PET-MAD-S 1.6 (machine-learned potential) predicts that IrCu2 (P-3m1) (remark: without LO-TO splitting) has a highest-frequency Γ mode without LO–TO splitting of 240 cm⁻¹.
DFT-PBEsol gives manganese (Mn) (R-3m, No. 166) (at 15 GPa) (remark: without LO-TO splitting) a highest-frequency Γ mode without LO–TO splitting of 324 cm⁻¹.
DFT (r2SCAN) predicts that RbScGeCl6 (P312) (remark: without LO-TO splitting) has a highest-frequency Γ mode without LO–TO splitting of 305 cm⁻¹.
DFT (r2SCAN) predicts that Mn$_{2}$OsSn (F-43m, No. 216) (on the lattice of Mn2FeSn) (remark: without LO-TO splitting) has a highest-frequency Γ mode without LO–TO splitting of 255 cm⁻¹.
HSE06+D3(BJ) gives TiAs2O6Cl2 (P-3) (remark: without LO-TO splitting) a highest-frequency Γ mode without LO–TO splitting of 982 cm⁻¹.
PET-OMat-S (machine-learned potential) predicts that Ga$_{5}$PAsSb$_{3}$ (R3m, No. 160) (+1.5% uniaxial strain along [11-20], other dimensions held) (remark: without LO-TO splitting) has a highest-frequency Γ mode without LO–TO splitting of 325 cm⁻¹.
DFT (r2SCAN) gives hexagonal Al$_{4}$SiC$_{4}$ (+2% uniaxial strain along [1-100]) (remark: without LO-TO splitting) a highest-frequency Γ mode without LO–TO splitting of 916 cm⁻¹.
DFT (r2SCAN) predicts that germanium (Ge) (at 2 GPa) (remark: without LO-TO splitting) has a highest-frequency Γ mode without LO–TO splitting of 304 cm⁻¹. As measured, Ge (Fd-3m) at ambient pressure has a highest zone-centre phonon of 301 cm⁻¹ (Raman spectroscopy).
DFT (r2SCAN) gives gamma-silicon nitride (+3% biaxial strain in the (111) plane, other dimensions held) (remark: without LO-TO splitting) a highest-frequency Γ mode without LO–TO splitting of 908 cm⁻¹. In experiments on unstrained Si3N4 (P63/m), the highest zone-centre phonon is 1047 cm⁻¹ (Raman).
DFT (r2SCAN) predicts that alpha-PbO2-type germania (-1.5% biaxial strain in the (001) plane) (remark: without LO-TO splitting) has a highest-frequency Γ mode without LO–TO splitting of 851 cm⁻¹. In the lab, unstrained GeO2 (rutile-type, P42/mnm) shows a highest zone-centre phonon of 873 cm⁻¹ (300 K, micro-Raman spectroscopy).
DFT-PBEsol predicts that VSe2 (P42/mnm) (remark: without LO-TO splitting) has a highest-frequency Γ mode without LO–TO splitting of 326 cm⁻¹.
DFT-PBEsol gives Rh2Al3 (P-3m1) (remark: without LO-TO splitting) a highest-frequency Γ mode without LO–TO splitting of 350 cm⁻¹.
hybrid DFT (HSE06) gives Pt5Sn (P-62m) (remark: without LO-TO splitting) a highest-frequency Γ mode without LO–TO splitting of 175 cm⁻¹.
PET-OMat-S (machine-learned potential) predicts that CuNiO2 (C2/m) (-0.5% biaxial strain in the (001) plane) (remark: without LO-TO splitting) has a highest-frequency Γ mode without LO–TO splitting of 538 cm⁻¹.
DFT (r2SCAN) predicts that CoSbS (P213) (remark: without LO-TO splitting) has a highest-frequency Γ mode without LO–TO splitting of 355 cm⁻¹.
PET-OMat-S (machine-learned potential) gives AgNi2Ga (P4/mmm) (remark: without LO-TO splitting) a highest-frequency Γ mode without LO–TO splitting of 242 cm⁻¹.